First-principles data

Q: What does r2SCAN+D3(BJ) give for Bi3 S3 Te1 (space group Cm, #8)?
A: The calculated density is 7.251 g/cc, the nearest-neighbor distance averaged over all atoms is 2.857 Å, the mean interatomic distance between tellurium and its 3 nearest neighbouring atoms is 3.003 Å and the mean interatomic distance between sulfur and its 3 nearest neighbouring atoms is 2.835 Å.

Task: estimate the MS-PBEl result for a (112̄0)-oriented As1 Ca1 Mg2 Sb1 surface (space group P3m1, #156) (film 13.5 angstroms in thickness).
Answer: VBM depth below vacuum 4.30 eV

Task: estimate the r²SCAN result for the (10-10) surface of MgPb3S2Se2 (space group R-3m) (5.9 Å film).
Answer: VBM depth below vacuum 4.99 eV

Q: What does PBEsol give for an osmium substitutional on uranium (Os(U)) in cubic double perovskite Ba₂UZnO₆ (1 of 4 replaced)?
A: The total magnetization of the cell is 2 μB.

Q: What does MACE-MPA-0 (machine-learned potential) give for a (010)-oriented ordered AlP₀.₂₅As₀.₂₅Sb₀.₅ surface (space group Cm, #8) (film 8.3 angstroms in thickness)?
A: The surface energy σ is 0.55 J/m².

Q: What does PBEsol give for a neutral vacancy on the gold sublattice (V(Au)) in Au1 Cu2 In1 (space group I4̄m2, #119) (36-atom supercell, referenced to the pure elements)?
A: The formation enthalpy is 1.11 eV.

Task: estimate the BEEF-vdW result for a (110)-oriented Ga2 S1 Si1 surface (space group I4̄2d, #122) (film 9.8 angstroms in thickness).
Answer: electron affinity (EA) 4.38 eV

Q: What does DD-RSH-CAM give for reidite (zirconium silicate) (space group I4₁/a, #88)?
A: The calculated bandgap energy is 7.33 eV.
Experimentally, ZrSiO4 (I41/amd) has a band gap of 7.1 eV (estimate from synchrotron-excited luminescence spectra).

Task: estimate the r2SCAN+D3(BJ) result for a selenium substitutional on oxygen (Se(O)) (site 2 of 3) in barium metasilicate (space group P2₁2₁2₁, #19) (1 of 24 replaced).
Answer: substitutional energy 3.75 eV

Q: What does BEEF-vdW give for a neutral zinc antisite on the lanthanum site (Zn(La)) (3-fold site) in Ag1 Ir1 La2 Zn1 (space group P1̄, #2) (30-atom supercell, referenced to the pure elements) (remark: doubtful: it includes the strain energy of another functional's geometry)?
A: The formation enthalpy is 1.10 eV.

Q: What does N12 give for Sr3Ga3Si2SbO14 (space group P321)?
A: The mean electronic dielectric constant ε∞ is 3.128 and the zero-frequency electronic refractive index (directional average) is 1.768.

Task: estimate the r²SCAN result for a neutral Li interstitial in Sc2GeSe4 (space group R3m) (28-atom cell).
Answer: calculated largest spacing between adjacent energy levels near the Fermi level 0.272 eV and calculated E_gap (HOMO-LUMO) 0.000 eV